Simulation summary

* monoclinic Al3InS6 (Cm), +3% biaxial strain in the (001) plane, other dimensions held: DFT (r2SCAN) (remark: without LO-TO splitting) highest optical phonon frequency at Γ 501 cm⁻¹
* tetragonal AlVGe (P4/nmm): r2SCAN+D3(BJ)-ATM average DOS within approximately ±0.2 eV of the Fermi level 0.563 states/eV per atom
* ZnSb2Te (R3m): rVV10 heat of formation -0.14 eV atom⁻¹
* monoclinic Ca3Zn2P4 (C2/m): DFT-PBEsol K_0 65 GPa
* WV3Si3Ge (Pm): DFT (r2SCAN) theoretical energy band gap 0.00 eV
* tetragonal Cs2RbTlCl4 (I4/mmm): hybrid DFT (HSE06) (remark: without LO-TO splitting) highest optical phonon frequency at Γ 129 cm⁻¹
* hexagonal BiSeBr (P63mc): SCAN+rVV10 theoretical smallest direct gap 1.472 eV; vs experimental value: BiSeBr (Pnma): smallest direct gap 1.54 eV (film, room-temperature photoluminescence peak)
* Mg2La2Ag3AuAl2 (C2): DFT-PBEsol atomic volume 21.9 Å^3/atom
* ScPdAg (I4mm), on the lattice of ScAuAg: DFT-PBEsol average DOS within approximately ±0.2 eV of the Fermi level 0.608 states/eV per atom, ⟨v_F⟩ 4.220 10⁵ m/s, direction-averaged Drude plasma frequency 4.437 eV, ab-plane unscreened plasma frequency 4.360 eV, ħω_p,c 4.586 eV, direction-averaged ρλ 12.45 10⁻¹⁶ Ω m²
* tetragonal YPt3P (I4mm): rev-vdW-DF2 heat of formation -1.00 eV atom⁻¹
* tetragonal LaAsO4 (I41/amd): hybrid DFT (HSE06) softest optical mode frequency at q = 0 (negative if unstable) 100.2 cm⁻¹
* trigonal MgCdHg4Te6 (P3m1), +1.5% biaxial strain in the (0001) plane, other dimensions held: DFT-PBEsol (remark: without LO-TO splitting) highest optical phonon frequency at Γ 244 cm⁻¹
* tetragonal SrTaIr (P4/nmm): DFT (LDA) atomic volume 24.2 Å^3/atom
* orthorhombic HfNb3Sn2 (Amm2): DFT (r2SCAN) average distance from Hf to its 14 nearest neighbors 3.155 Å
* tetragonal Cs2K2OIBr (I4mm): DFT-PBEsol heat of formation -1.52 eV atom⁻¹
* HfSnPtS6 (P3m1): rVV10 atomic volume 21.8 Å^3/atom
* tetragonal In4GaAl3As8 (P-4m2): DFT (r2SCAN) (remark: without LO-TO splitting) highest optical phonon frequency at Γ 369 cm⁻¹
* PtCoO2 (R-3m), +1.5% biaxial strain in the (10-10) plane: r2SCAN+SOC (remark: doubtful: the average over energy may be far from the value at the Fermi level itself, and can even change the other way) average DOS within approximately ±0.2 eV of the Fermi level 0.131 states/eV per atom
* TiRuNiAl (F-43m): DFT (r2SCAN) ⟨v_F⟩ 3.359 10⁵ m/s
* ZrPdAgSn (F-43m): PET-MAD-S 1.6 (machine-learned potential) heat of formation -0.41 eV atom⁻¹
* cubic TaRhNi4 (F-43m), +1.5% biaxial strain in the (001) plane: BLYP average DOS within approximately ±0.2 eV of the Fermi level 1.250 states/eV per atom, strain energy 5.550 meV per atom, average in-plane stress (tensile positive) 4.500 GPa
* cubic MnZrF6 (Fm-3m), -1% biaxial strain in the (001) plane: PBEsol+U total magnetic moment per atom 0.62 μ_B/atom
* hexagonal MgZn5 (P-62m): AM05 (remark: doubtful) average DOS within approximately ±0.2 eV of the Fermi level 0.281 states/eV per atom
* tetragonal MgAg2SnTe4 (I-4), -2.4% uniaxial strain along [100]: PBE0 theoretical energy band gap 1.73 eV